Calculated properties

* SrBiS2Cl (space group C2/m): evGW0@r²SCAN calculated band gap 3.2 eV
* Cs2FeCdC6N6 (space group Fm-3m), at 2 GPa: DFT-PBEsol calculated band gap 4.4 eV
* CuAl (space group P4/mmm): AM05 calculated band gap 0.0 eV; vs measured: CuAl (C2/m): band gap = 0 eV (metallic, no gap)
* Ag2S4SiZn (space group Pmn21), +2% (001) biaxial strain: DFT-HSE06 calculated band gap 2.5 eV; vs measured: unstrained Ag2S4SiZn (Pc): optical gap = 3.28 eV (at an unstated temperature, by diffuse reflectance spectroscopy)
* GaSiSrZn2 (space group I4mm), +2.4% [100] uniaxial strain, lateral dimensions fixed: HSE12s calculated band gap 0.0 eV
* zinc-blende CdS (space group F-43m), +0.75% uniaxial strain along [111]: QSGW calculated band gap 2.6 eV; vs measured: unstrained CdS (sphalerite, F-43m): band gap = 2.42 eV (298 K)
* CdMg3O4 (space group Cmmm): DFT-HSE06 calculated band gap 3.8 eV
* Au2RhTa (space group P4/mmm), in the TaRhNi2 lattice: r²SCAN+rVV10+SOC calculated band gap 0.0 eV
* CoIn2 (space group P4/mmm): N12-SX calculated band gap 0.0 eV
* GeSSn2Te2 (space group P3m1), at a pressure of 2 GPa: DFT-r2SCAN calculated band gap 0.3 eV
* Be2Mg2Se3Te (space group R3m), +2% uniaxial strain along [1-100], other dimensions held: DD-RSH-CAM calculated band gap 2.6 eV
* BRu3Zr (space group Pm-3m): DFT-HSE06 calculated band gap 0.0 eV